Simulation summary

trigonal In3P2As in P3m1, #156, under biaxial strain of -1.5% in the (0001) plane by PET-OMat-S+D3(BJ) (machine-learned potential) -> E_strained − E_unstrained 4.936 meV per atom, average of the two in-plane principal stresses (tension taken as positive) -1.988 GPa
orthorhombic Ta3CN2 in Amm2, #38 by DFT-PBEsol -> atomic volume 11.5 A^3/atom
rhombohedral InGaO3 in R32, #155 by HSE06@PBE -> calculated band gap 3.22 eV; vs experiment: InGaO3 (β-Ga2O3 type, C2/m): band gap = 3.3 eV (approximate)
wurtzite GaN in P63mc, #186, under biaxial strain of +1.5% in the (0001) plane by DFT-PBE -> calculated band gap 1.54 eV; vs experiment: unstrained GaN (wurtzite, P63mc): band gap = 3.5 eV
orthorhombic ordered Ge0.25Si0.75O2 in Immm, #71, under biaxial strain of -1.5% in the (010) plane by optB88-vdW -> calculated band gap 4.30 eV
rhombohedral ordered In0.75Ga0.25N in R3m, #160 by GFN1-xTB (tight binding) -> G_VRH 33.87 GPa, isotropic Young's modulus in the Voigt–Reuss–Hill (VRH) scheme 89.14 GPa, elastic modulus C11 126.5 GPa, elastic modulus C12 57.53 GPa, elastic modulus C13 54.63 GPa, elastic modulus C33 140.1 GPa
orthorhombic Fe2CoNi in Pmma, #51, +3% biaxial strain in (010), no Poisson relaxation by MEAM (force field) -> E_strained − E_unstrained 25.45 meV per atom, average of the two in-plane principal stresses (tension taken as positive) 10.75 GPa
MoSSe, nanosheet by rSCAN (remark: doubtful) -> conduction band minimum below the vacuum level 3.94 eV
TiNb2Mo5 in Cm by DFT-PBE -> atomic volume 16.3 A^3/atom
cubic ordered BaZr0.5Ti0.5O3 in Fm-3m, #225, under biaxial strain of +1.5% in the (001) plane by SCAN -> atomic volume 14.0 A^3/atom
ThGeSe in I4/mmm, +2.4% uniaxial strain along [100] by PET-OMat-S (machine-learned potential) -> atomic volume 24.7 A^3/atom
HoB2 in P6/mmm, +2% biaxial strain in the (0001) plane by DFT-PBE -> lattice strain perpendicular to the (0001) planes -0.778 %